Calculations on Cu₃LiBr₃Cl (R3m) with r2SCAN+rVV10 yield a cell volume per atom of 21.7 Å³ per atom.
Calculations on NiCs₃S₃ (C2/m) with DFT (r2SCAN) yield a cell volume per atom of 34.3 Å³ per atom.
Calculations on Fe₃F₈ (Amm2) with r2SCAN+U yield a theoretical bandgap of 0.00 eV.
Calculations on RuCrBa₂O₆ (Fm3̄m) with r2SCAN+U yield a cell volume per atom of 12.6 Å³ per atom.
Calculations on zinc-blende mercury sulfide with DFT (PBE) yield a density of 7.19 g/cm³, a formation energy with respect to competing phases of 6 meV atom⁻¹, an energy of cohesion of 1.77 eV/atom and a density of states at the Fermi energy of 0.01 per eV per atom. When HgS (F-43m) is measured, the density is 7.73 g/cm³ (β (black), powder) and the cohesive energy is 95 kcal/mol (four-coordinate structure).
With r2SCAN+rVV10, we obtain for InCo₂NaS₄ (P3̄m1) a magnetization M of 0.00 μB per atom.
Calculations on strontium perrhenate (I4/m) with r2SCAN+rVV10 yield a formation energy per atom of -2.17 eV/atom.
Calculations on Be₂Ni₂As (P3̄m1) with DFT (PBE) yield a density of 5.95 g/cm³, a formation energy with respect to competing phases of 289 meV atom⁻¹, an energy of cohesion of 4.09 eV/atom and a density of states at the Fermi energy of 0.31 per eV per atom.
With GW (G₀W₀@HSE06), we obtain for AuSr₂LiP₂ (P6̄m2) (start: HSE06) a theoretical bandgap of 0.35 eV.
With r2SCAN+U, we obtain for Sr2Eu2P2O (I4/mmm) an E(trivalent) − E(divalent) of 1.15 eV per ion and a volume reduction of the trivalent state relative to the divalent state of 5.6 %.
Calculations on Li2MgMn3N3 (P21/m) with DFT (r2SCAN) yield a density of 4.19 g/cm³, a formation energy with respect to competing phases of 102 meV atom⁻¹ and an energy of cohesion of 3.73 eV/atom.
With r2SCAN+rVV10, we obtain for Ta₅Ti₄C₈F₂ (P3̄m1) a formation energy per atom of -1.25 eV/atom.
With DFT (r2SCAN), we obtain for PbSb2O6-type manganese antimonate a maximum local magnetic moment of 4.32 Bohr magnetons, a μ_0M of 0.00 T and an E(lowest non-FM order) − E(FM) of -7 meV per magnetic atom. As measured, it has a saturation moment per atom of 0.5444 μB (powder, in a saturating field, 2.4 K, pulsed-field magnetisation up to 25 T). As measured, MnSb2O6 (P321) has an ordered moment of 4.6 μB (for Mn, at 2.6 K, by neutron diffraction, on a powder).
With hybrid DFT (HSE06), we obtain for SnCsAs (P6₃mc) a theoretical bandgap of 0.68 eV.
Calculations on Zn₃LiCsSe₄ (R3m) with hybrid DFT (HSE06) yield a theoretical bandgap of 2.19 eV.
Calculations on tetragonal bismuth oxyiodide (P4/nmm) with hybrid DFT (HSE06) yield a theoretical minimum direct energy gap of 2.61 eV. In the lab, BiOI (P4/nmm) shows a smallest direct gap of 1.94 eV (298 K, optical absorption).
With DFT (PBE), we obtain for Cr₃KTe₃ (P6₃/m) a density of 5.44 g/cm³, a formation energy with respect to competing phases of -10 meV atom⁻¹, an energy of cohesion of 3.31 eV/atom and a density of states at the Fermi energy of 0.24 per eV per atom.
With hybrid DFT (HSE06), we obtain for AlBO3 (C2/m) a theoretical bandgap of 8.04 eV.
With DFT (r2SCAN), we obtain for Ti₃Eu₄O₁₀ (I4/mmm) a formation energy per atom of -3.42 eV/atom.
Calculations on Li₂KP (Pmmn) with hybrid DFT (HSE06) yield a theoretical bandgap of 1.68 eV.
Calculations on RuLiO₂F₂ (I4₁md) with PBE, unrelaxed yield an average altermagnetic spin-splitting energy at the PBE level of 0.093 eV, a maximum altermagnetic spin splitting (PBE) of 0.38 eV, a direction-maximized transport spin polarization P_max (GGA-PBE) of 72 % and a max. site magmom (PBE) of 0.39 Bohr magnetons.
With DFT (r2SCAN), we obtain for AlFe₃Ti₂ (P6₃/mmc) a bulk modulus of 141 GPa.
Calculations on V₄Mn₃Cs₃O₁₆ (P1̄) with r2SCAN+U yield a cell volume per atom of 16.8 Å³ per atom. Experimentally, it has a volume of 16.60 Å³/atom (diffraction).
Calculations on beryllium sulfate (I4̄3d) with DFT (r2SCAN) yield a magnetization M of 0.00 μB per atom.